First-principles data

Cl (chlorine) (Cmce, no. 64), at 2 GPa; HSE06+D3; volume 25.1 Å³ per atom [expt.: Cl (Cmce) at ambient pressure: volume = 28.86 Å³/atom (113 K, diffraction)]
LaAl₂In₃Te₆ (Cm, no. 8); LDA; energy of formation -0.50 eV per atom
Ga6P2AsSb3 (P3m1), +3.6% uniaxial strain along [0001]; GAM (remark: without LO-TO splitting); top optical phonon 319 cm⁻¹
HgBe₃S₃Se (R3m, no. 160), +1% uniaxial strain along [11-20]; DD-r2SCANH; calculated smallest direct gap 2.648 eV
TiAu₃ (Pm3̄m, no. 221); EAM (force field); lowest optical phonon at the zone centre (negative if imaginary) 77.90 cm⁻¹
Cs₂AlF₅ (cesium pentafluoroaluminate) (P4/mmm, no. 123); PET-MAD-S 1.6+D3(BJ) (machine-learned potential); lowest optical phonon at the zone centre (negative if imaginary) 61.50 cm⁻¹
Ge₃S₂Se₄ (P3̄m1, no. 164); HSE (remark: doubtful: it includes the strain energy of another functional's geometry); energy of formation -0.14 eV per atom
PtRhAl₂ (I4̄m2, no. 119); GGA-PBEsol; density of states within about 0.2 eV of the Fermi level 0.417 states/eV per atom; mean Fermi velocity 5.665 10⁵ m/s; shear modulus (Hill average) 34.35 GPa; Young's modulus (Hill average) 97.41 GPa; elastic constant C11 244.5 GPa; elastic constant C12 235.5 GPa
RbGaBr₂Cl (P1̄, no. 2); PET-OMat-S (machine-learned potential); energy of formation -1.47 eV per atom
Zr2Cd (I4/mmm); r²SCAN; resistivity at 300 K 41.4 μΩ cm
AuGaS2 (Cc); r²SCAN; calculated band gap 1.72 eV
Sn11C (P3m1); MACE-MPA-0 (machine-learned potential); elastic constant C44 11.10 GPa; Poisson's ratio (Hill average) 0.371; Vickers hardness (empirical estimate) 1.736 GPa; longitudinal speed of sound in a polycrystal 3.171 km/s; transverse speed of sound in a polycrystal 1.436 km/s; elastic Debye temperature 150.7 K
Al2SSe2 (Imm2); r2SCAN0; calculated band gap 4.23 eV
2H-copper aluminum oxide, -3.6% biaxial strain in the (11-20) plane, other dimensions held; r2SCAN+D3(BJ)-ATM; energy relative to the unstrained cell 49.47 meV/atom; mean in-plane stress, positive in tension -24.46 GPa
VMn₂ (I4/mmm, no. 139); GGA-PBEsol (remark: without LO-TO splitting); top optical phonon 343 cm⁻¹
Mo₅Ru₃ (Cmmm, no. 65); SCAN+rVV10; calculated band gap 0.00 eV